* NbPdNi2Si4 (Pm), on the lattice of HfPdNi2Si4: r2SCAN density of states within about 0.2 eV of the Fermi energy 0.361 states/eV per atom
* Ba3ScO (Pm-3m): PBEsol B0 29 GPa
* Ti2TaMn (I4/mmm): MN15-L density of states within about 0.2 eV of the Fermi energy 1.083 states/eV per atom
* In5SnSb2AsTe (P1), +3% biaxial strain in the (001) plane: BEEF-vdW volume 37.8 Å^3/atom
* LaNiGa3 (I4mm), +1.5% uniaxial strain along [001]: LDA density of states within about 0.2 eV of the Fermi energy 0.514 states/eV per atom
* C7H7NO2S4 (P21/c): PBEsol+D3(BJ) calculated bandgap energy 1.24 eV
* LiNbO3-type ZnGeO3 (R3c): HSE06 calculated bandgap energy 3.63 eV
* TiNiGe (P-6m2), on the lattice of TiIrGe: HSE06 (remark: doubtful) total magnetic moment per atom 0.07 μ_B/atom
* In5CN4 (I4/m), +2.25% biaxial strain in the (110) plane: GFN1-xTB (tight binding) volume 14.9 Å^3/atom
* WPt2S3Se3 (Cm): rev-vdW-DF2 density of states within about 0.2 eV of the Fermi energy 0.420 states/eV per atom
* Cu3AlGa2Te6 (Cm), Cm order with 40% unlike pairs: HSE06 density of states within about 0.4 eV of the Fermi energy 0.071 states/eV per atom
* CdPtAu6 (I4/mmm): MS0 volume 16.8 Å^3/atom
* Na2LiMnH6 (P-3m1): MN15-L maximum atom-resolved spin moment 3.866 μB
* Ag3AsS3Te (R3m): PBEsol E_form 0.11 eV/atom
* LaMgPO (R-3m): PBEsol E_form -2.08 eV/atom
* Co3IrNi2 (P2/m): PBEsol density of states within about 0.2 eV of the Fermi energy 1.201 states/eV per atom, spin polarization ratio near the Fermi energy -51.27 %, G_Hill 134.7 GPa, Young's modulus (Voigt–Reuss–Hill average) 342.9 GPa, maximum atom-resolved spin moment 1.655 μB, VRH Poisson's ratio 0.273
* Co3CuInBi (P3m1): vdW-DF-cx volume 14.5 Å^3/atom
* Fe6GaTl (P4/mmm): HSE06 (remark: doubtful: it relaxed to a cell whose proportions differ from the given one's by over 8%) B0 112 GPa
* LaSc2O4 (Cmcm): PBEsol E_form -3.42 eV/atom
* Li4Ga2Al2Se3S5 (P1): r2SCAN (remark: doubtful: it includes the strain energy of another functional's geometry) E_form -1.28 eV/atom
* Nb3CrAl2C2 (P3m1): r2SCAN density of states within about 0.2 eV of the Fermi energy 0.393 states/eV per atom, G_Hill 120.9 GPa, Young's modulus (Voigt–Reuss–Hill average) 298.0 GPa, elastic tensor component C11 331.9 GPa, elastic tensor component C12 103.4 GPa, elastic tensor component C13 124.0 GPa
* WTaSe4 (Cmm2): rev-vdW-DF2 E_form -0.66 eV/atom
* LaSn2BiO6 (R-3), +1% uniaxial strain along [11-20]: r2SCAN volume 16.7 Å^3/atom
* Ca2Ag2Bi2Se3S3 (Pm): MACE-MPA-0 (machine-learned potential) volume 26.5 Å^3/atom
* Y4Co3Pt (P4/mmm): r2SCAN (remark: doubtful) E_form -0.45 eV/atom
* AlPO4 (P6422), -1% biaxial strain in the (0001) plane: PBEsol volume 14.3 Å^3/atom; vs experiment: unstrained AlPO4 (P3221): volume 12.88 Å³/atom (298 K, diffraction)
* MoCr2C (Cmcm), +1.5% uniaxial strain along [100]: rSCAN density of states within about 0.2 eV of the Fermi energy 0.714 states/eV per atom
* Ta5MoSi2 (P-4m2): PET-OMat-S (machine-learned potential) B0 199 GPa
* HfWMn4 (P-3m1): PBEsol elastic tensor component C33 416.4 GPa, elastic tensor component C44 86.83 GPa, VRH Poisson's ratio 0.350, aggregate compressional wave velocity VP 5.539 km s⁻¹, polycrystalline shear wave velocity 2.663 km s⁻¹, θD from the mean sound velocity 381.8 K
* Pb3ZnSe4 (P-43m): PET-OMat-S (machine-learned potential) lowest ω_opt(Γ) (< 0 if imaginary) 28.96 cm⁻¹
* VAu3 (P63/mmc): r2SCAN volume 17.1 Å^3/atom
* Ru3Ge (Fm-3m): PBEsol+SOC total magnetic moment per atom 0.38 μ_B/atom